InN (P42/mnm), -0.5% biaxial strain in the (001) plane by PET-OMat-S (machine-learned potential) → volume 16.7 Å³ per atom [experiment: unstrained InN (P63mc): volume = 15.39 Å³/atom (diffraction)]
Mo3Zn (Pm-3n) by HSE06 hybrid DFT → volume 14.8 Å³ per atom
SiO2 (P1), -1% strain applied along the [100] axis by r2SCAN meta-GGA → volume 17.0 Å³ per atom [experiment: unstrained SiO2 (P1): volume = 14.74 Å³/atom (diffraction)]
V6RuCo (Pm-3), -0.5% strain applied along the [001] axis by DFT (PBEsol) → volume 12.6 Å³ per atom
CaMnRuGe2 (I-4m2), parallel (FM) spin order by AM05 → volume 17.3 Å³ per atom
NbN (I41md) by rev-vdW-DF2 → volume 11.0 Å³ per atom [experiment: NbN (Fm-3m): volume = 10.52 Å³/atom (diffraction)]
Sn3Pt2Se10 (P-3m1), biaxially strained by +2% in the (0001) plane by rev-vdW-DF2 → volume 24.1 Å³ per atom
VPtGa (Cmcm), -1.5% uniaxial strain along [010] by DFT (PBEsol) → volume 14.2 Å³ per atom
Ga2Ge2Te7 (C2/m) by DFT (PBEsol) → volume 36.0 Å³ per atom
Fe3Ni (P2/m), -1% strain applied along the [100] axis by DFT (PBEsol) → volume 10.9 Å³ per atom
La2Co2ZnCd (P-3m1) by r2SCAN meta-GGA (remark: doubtful: a missing or small moment may come from starting with too little spin, or none) → volume 21.8 Å³ per atom
Ca2ScTaO6 (P4/mmm) by PET-OMat-S (machine-learned potential) → volume 13.2 Å³ per atom